Formula; Symmetry; Theory; Result; lab value
CoFeB2; Pmmn; r2SCAN; "share of the positive part of the expansion at 300 K that modes with a negative Grüneisen parameter cancel, by r2SCAN 0.00 %; mean linear thermal expansion at 300 K in the full quasi-harmonic approximation by r2SCAN 7.6 10⁻⁶/K"; -
Al3Fe4; I4/mmm; r2SCAN; "share of the positive part of the expansion at 300 K that modes with a negative Grüneisen parameter cancel, by r2SCAN 0.00 %; mean linear thermal expansion at 300 K in the full quasi-harmonic approximation by r2SCAN 11.8 10⁻⁶/K"; -
AlIr7; Fm-3m; r2SCAN; "share of the positive part of the expansion at 300 K that modes with a negative Grüneisen parameter cancel, by r2SCAN 0.00 %; mean linear thermal expansion at 300 K in the full quasi-harmonic approximation by r2SCAN 7.3 10⁻⁶/K; thermal stress on silicon for each kelvin (from the expansion by r2SCAN) 2.96 MPa/K"; -
Ta3V3C; I41/amd; r2SCAN; "share of the positive part of the expansion at 300 K that modes with a negative Grüneisen parameter cancel, by r2SCAN 0.00 %; mean linear thermal expansion at 300 K in the full quasi-harmonic approximation by r2SCAN 6.1 10⁻⁶/K; thermal stress on silicon for each kelvin (from the expansion by r2SCAN) 1.16 MPa/K"; -
Nb2Mg3O8; C2/m; r2SCAN; "share of the positive part of the expansion at 300 K that modes with a negative Grüneisen parameter cancel, by r2SCAN 2 %; mean linear thermal expansion at 300 K in the full quasi-harmonic approximation by r2SCAN 7.8 10⁻⁶/K"; -
Cs2KCrF6; Fm-3m; r2SCAN; "share of the positive part of the expansion at 300 K that modes with a negative Grüneisen parameter cancel, by r2SCAN 0.00 %; thermal pressure coefficient with every mode excited by r2SCAN 3.31 MPa/K"; -
calcite-type AlBO3; R-3c; r2SCAN; "share of the positive part of the expansion at 300 K that modes with a negative Grüneisen parameter cancel, by r2SCAN 0.00 %; mean linear thermal expansion at 300 K in the full quasi-harmonic approximation by r2SCAN 5.4 10⁻⁶/K"; -
GaMg6O8; Fm-3m; r2SCAN; "share of the positive part of the expansion at 300 K that modes with a negative Grüneisen parameter cancel, by r2SCAN 0.00 %; mean linear thermal expansion at 300 K in the full quasi-harmonic approximation by r2SCAN 12.2 10⁻⁶/K"; -
ZrGeO4; I4_1/a; r2SCAN; "share of the positive part of the expansion at 300 K that modes with a negative Grüneisen parameter cancel, by r2SCAN 0.00 %; mean linear thermal expansion at 300 K in the full quasi-harmonic approximation by r2SCAN 4.9 10⁻⁶/K"; -
α-Y2Si2O7; P-1; r2SCAN; "share of the positive part of the expansion at 300 K that modes with a negative Grüneisen parameter cancel, by r2SCAN 0.00 %; mean linear thermal expansion at 300 K in the full quasi-harmonic approximation by r2SCAN 5.8 10⁻⁶/K"; Y2Si2O7 (C2/m): linear thermal expansion coefficient = 4 10⁻⁶/K (powder, 293.15 to 1473.15 K, high-temperature X-ray diffraction)
ScBe2SbO6; R-3; r2SCAN; "share of the positive part of the expansion at 300 K that modes with a negative Grüneisen parameter cancel, by r2SCAN 2 %; mean linear thermal expansion at 300 K in the full quasi-harmonic approximation by r2SCAN 3.7 10⁻⁶/K"; -
α-Al2O3; R-3c; r2SCAN; "share of the positive part of the expansion at 300 K that modes with a negative Grüneisen parameter cancel, by r2SCAN 0.00 %; mean linear thermal expansion at 300 K in the full quasi-harmonic approximation by r2SCAN 5.7 10⁻⁶/K"; linear thermal expansion coefficient = 8 10⁻⁶/K (hexagonal)
HfPt2O6; Pnnm; r2SCAN; share of the positive part of the expansion at 300 K that modes with a negative Grüneisen parameter cancel, by r2SCAN 22 %; -
HfBeO3; R-3c; r2SCAN; "share of the positive part of the expansion at 300 K that modes with a negative Grüneisen parameter cancel, by r2SCAN 13 %; mean linear thermal expansion at 300 K in the full quasi-harmonic approximation by r2SCAN 2.7 10⁻⁶/K"; -
Ca4Ta2O9; P-3c1; r2SCAN; "share of the positive part of the expansion at 300 K that modes with a negative Grüneisen parameter cancel, by r2SCAN 1 %; mean linear thermal expansion at 300 K in the full quasi-harmonic approximation by r2SCAN 8.3 10⁻⁶/K"; -
orthorhombic TaLaO4; -; r2SCAN; "share of the positive part of the expansion at 300 K that modes with a negative Grüneisen parameter cancel, by r2SCAN 11 %; mean linear thermal expansion at 300 K in the full quasi-harmonic approximation by r2SCAN 5.4 10⁻⁶/K; highest thermal expansion in any direction at 300 K by r2SCAN 11.6 10⁻⁶/K; lowest thermal expansion in any direction at 300 K by r2SCAN 1.8 10⁻⁶/K; thermal expansion along the least expanding axis at 300 K by r2SCAN 1.8 10⁻⁶/K"; TaLaO4 (layered perovskite): linear thermal expansion coefficient = 5.33 10⁻⁶/K (dilatometry)